Calculated properties

| Crystal | Symmetry | System | Functional | Vacuum work function [eV] | experiment |
|---|---|---|---|---|---|
| beta-Sn | I4_1/amd, tetragonal | (110) slab, 4.2 Å thick layer | LDA | 4.6 | Sn (I41/amd): work function 4.42 eV |
| NbW | Cmmm, orthorhombic | (010) slab, 13.7 Å thick layer | PBE | 4.6 | - |
| Ru2YSi2 | I4/mmm, tetragonal | (100) slab, 6.2 Å thick layer | PBEsol | 4.4 | - |
| AuCa3 | Pnma, orthorhombic | (100) slab, 7.8 Å thick layer | PBEsol | 2.6 | - |